Computed values

Ag2CdGeSe3Te (Cm) was studied in SOGGA, where its volume equals 26.6 Å³ per atom.
C₃F₅AuClN (P2₁/m, #11) was studied in rVV10, where its volume equals 15.7 Å³ per atom.
Cd3SnSi2O8 (C2/m) was studied in SevenNet-l3i5 (machine-learned potential), where its volume equals 15.0 Å³ per atom.
Within PET-MAD-S 1.6+D3(BJ) (machine-learned potential), C₁₄H₈N₂ (P2₁, #4) (under an applied pressure of 3 GPa) is found to have a volume of 8.8 Å³ per atom. Measurements on C14H8N2 (P21) at ambient pressure find a volume of 10.79 Å³/atom (173 K, diffraction).
Al₅FeHf (P4/mmm, #123) (under an applied pressure of 5 GPa) was studied in PBEsol, where its volume equals 15.2 Å³ per atom.
Within SOGGA, CdBa₅ (C2/m, #12) is found to have a volume of 49.8 Å³ per atom.
C₉H₈BrNS (P1̄, #2) (under an applied pressure of 0.5 GPa) was studied in r²SCAN+D3(BJ) (remark: doubtful: the cells may differ in a second way, such as a distortion that only some of them made, so their differences needn't come from the stated change), where its volume equals 10.4 Å³ per atom.
CoTiGe (Pnma, #62) was studied in PET-OMat-S (machine-learned potential), where its volume equals 13.9 Å³ per atom.
O (Cmcm, #63) (initial space group P1̄) was studied in LDA, where its volume equals 10.0 Å³ per atom.
CaOF (C2/m, #12) ((001) biaxial strain, ε = +2.4%) was studied in PBEsol, where its volume equals 13.1 Å³ per atom.
Pb2VO4 (I4/mmm) was studied in PBEsol, where its volume equals 13.3 Å³ per atom.
FeH3 (Pm-3m) was studied in MACE-MPA-0 (machine-learned potential), where its volume equals 4.5 Å³ per atom.
Within r²SCAN+rVV10, CuCoNb₂ (I4/mmm, #139) (uniaxial [110] strain of -3%) is found to have a volume of 14.1 Å³ per atom.
NiPt₅P (P4/mmm, #123) was studied in PBEsol, where its volume equals 14.5 Å³ per atom.
Within r2SCAN, Sc2TlSe (R3m) is found to have a volume of 22.8 Å³ per atom.
HSbSe₂ (C2/m, #12) was studied in rev-vdW-DF2, where its volume equals 23.4 Å³ per atom.